| compound | symmetry | system | method | remark | result | measured |
|---|---|---|---|---|---|---|
| Li3As (trilithium arsenide) | No. 194 | (0001) surface, film thickness 7.8 Å | GW (G₀W₀@r²SCAN) | - | computed minimum direct band gap 2.613 eV | - |
| SrAu3Zn2 | P6/mmm | Li substituting for Zn, 25% Li | WC | doubtful | average DOS within approximately ±0.4 eV of the Fermi level 0.378 states/eV per atom | - |
| NaIrPb2O6 | No. 146 | neutral lead on the sodium site (Pb(Na)), cell size N_atoms = 40 | DFT (LDA) | - | average DOS within approximately ±0.4 eV of the Fermi level 0.366 states/eV per atom | - |
| BaRh2In | - | (10-10) film, about 12 Å thick (on the ordered crystal's own axes), with Co for the outermost Rh | DFT-PBEsol | - | average DOS within approximately ±0.2 eV of the Fermi level 1.149 states/eV per atom; spin polarization near the Fermi level -26.11 %; largest local magnetic moment (spin contribution) 1.340 μ_B | - |
| Y2PdAuAl4(010) surface | No. 38 | film thickness 10.9 Å | PET-MAD-S 1.6 (machine-learned potential) | - | specific surface energy 1.50 J m⁻² | - |
| ScZrP2 | R-3m | - | DFT-PBEsol | without LO-TO splitting | ω_max(Γ) 354 cm^-1 | - |
| CaYNi2As2 | No. 164 | - | DFT-HSE06 | - | enthalpy of formation -1.09 eV per atom | - |
| Cr3Si-type triniobium aluminide | - | - | DFT (LDA) | - | average DOS within approximately ±0.4 eV of the Fermi level 1.240 states/eV per atom | - |
| CsYSnCl6(11-20) surface | No. 149 | film thickness 14.3 Å | DFT (LDA) | - | computed minimum direct band gap 3.559 eV | - |
| VPd3 | Pm-3m | - | optB88-vdW | - | average DOS within approximately ±0.4 eV of the Fermi level 1.069 states/eV per atom; spin polarization near the Fermi level 71.33 %; largest local magnetic moment (spin contribution) 1.360 μ_B | - |
| YSc6InN8 | R3m | neutral N vacancy (site 6 of 8), 48-atom cell | BEEF-vdW | - | computed E_gap (HOMO-LUMO) 0.000 eV | - |
| Ca2PtNi3 | No. 166 | neutral carbon interstitial (C(i)), cell size N_atoms = 24 | HSEsol | - | average DOS within approximately ±0.4 eV of the Fermi level 0.456 states/eV per atom | - |
| HfTi3Ga2 | No. 26 | - | DFT (LDA) | - | average DOS within approximately ±0.4 eV of the Fermi level 1.225 states/eV per atom | - |
| wurtzite boron monophosphide | No. 186 | chromium replacing boron (Cr(B)), 1/36 substitution | DD-r²SCANH | - | computed largest energy gap near the Fermi level 0.330 eV; computed E_gap (HOMO-LUMO) 0.000 eV; net spin magnetic moment per cell 3 μ_B; largest local magnetic moment (spin contribution) 2.933 μ_B | undoped BP (adamantine, F-43m): band gap = 2.0 eV (300 K) |
| CsMo3S3(0001) surface | No. 176 | film thickness 8.8 Å | SCAN+rVV10 | doubtful: it includes the strain energy of another functional's geometry | specific surface energy 1.05 J m⁻² | - |
| Ti10Al3Sb3 | No. 189 | cadmium replacing antimony (Cd(Sb)), 1/6 substitution | SCAN+rVV10 | - | average DOS within approximately ±0.4 eV of the Fermi level 0.821 states/eV per atom | - |
| LaCo2AsN | Cmcm | - | DFT-r2SCAN | - | average DOS within approximately ±0.4 eV of the Fermi level 0.645 states/eV per atom; spin polarization near the Fermi level -28.76 %; largest local magnetic moment (spin contribution) 1.429 μ_B | - |
| BiGaO3 | No. 14 | neutral missing oxygen atom (v(O)) (next to 2 Ga), cell size N_atoms = 40 | DFT-r2SCAN | - | mean outward NN displacement Δr around the defect -0.032 Å; largest host-atom relaxation distance 0.629 Å | - |
| Sr5Mg | R32 | (10-10) surface, 4.0 Å film | DFT-PBEsol | - | work function φ 2.60 eV | - |
| TaSiC2 | No. 115 | neutral missing silicon atom (v(Si)), 32-atom supercell, referenced to the pure elements | DFT-r2SCAN | - | formation energy E_f 5.21 eV | - |
| Ti2MoPd | Fm-3m | (110) surface, 11.0 Å film | r²SCAN+SOC | - | specific surface energy 2.36 J m⁻² | - |
| Sr2ZnHgO4 | No. 10 | - | DFT-r2SCAN | - | V/N 19.7 Å3/atom | - |
| GaB5N6 | No. 189 | - | r²SCAN+rVV10 | doubtful | m_h* (harmonic average over directions) 0.970 mₑ | - |
| Ti3Ir2Ga3 | No. 189 | neutral titanium on the iridium site (Ti(Ir)), cell size N_atoms = 24 | DFT-HSE06 | - | average DOS within approximately ±0.4 eV of the Fermi level 0.475 states/eV per atom | - |
| HfTi5Ga6 | No. 71 | neutral missing gallium atom (v(Ga)) (next to 4 Ga, 2 Hf and 6 Ti), cell size N_atoms = 36 | DFT-PBEsol | - | average DOS within approximately ±0.4 eV of the Fermi level 0.757 states/eV per atom | - |
| InB3N3P | No. 38 | - | GFN1-xTB (tight binding) | - | computed VBM–CBM gap 0.00 eV | - |
| CuSiO3 (copper(II) metasilicate) | No. 51 | - | r²SCAN+D3(BJ) | not the ground state | b-axis length 2.829 Å; c-axis lattice parameter 4.623 Å | a = 8.774, b = 2.833, c = 4.636 Å (orthorhombic, CuGeO3 type, powder, standard setting, X-ray diffraction, on the paper's own axes) |
| Rh5Co(10-10) surface | No. 164 | film thickness 4.6 Å | DFT-HSE06 | - | computed VBM–CBM gap 0.00 eV | - |
| NiZnAl4 | I41/amd | (110) surface, 6.1 Å film | DFT (LDA) | - | work function φ 4.59 eV | - |
| AgCu4 | C2/m | (001) surface, 12.4 Å film | DFT-HSE06 | - | work function φ 4.11 eV | - |
| BaMgGe(110) surface | No. 198 | film thickness 10.2 Å | DFT-HSE06 | - | electron affinity χ 2.05 eV | - |
| Mg2Pd5Au5 | No. 12 | neutral missing palladium atom (v(Pd)) (next to 8 Au, 2 Mg and 2 Pd), 36-atom supercell, referenced to the pure elements | DFT-r2SCAN | - | formation energy E_f 1.12 eV | - |